Simulation summary

Sn4Ga2Co2SrBa (Amm2, #38), in the BaSrPt2Ga2Sn4 lattice by PBEsol (remark: without LO-TO splitting) => top zone-centre optical mode 237 cm-1
CoSiN2 (P63/mmc, #194) by r2SCAN (remark: without LO-TO splitting) => top zone-centre optical mode 896 cm-1
InTe (Fm-3m), +2.4% biaxial strain in the (111) plane, other dimensions held by MACE-MPA-0 (machine-learned potential) (remark: without LO-TO splitting) => top zone-centre optical mode 53 cm-1
BaO (barium oxide) (P42/mnm, #136) by SevenNet-0 (machine-learned potential) (remark: without LO-TO splitting) => top zone-centre optical mode 351 cm-1; vs measured: BaO (Fm-3m): highest zone-centre phonon 146 cm⁻¹ (infrared TO mode)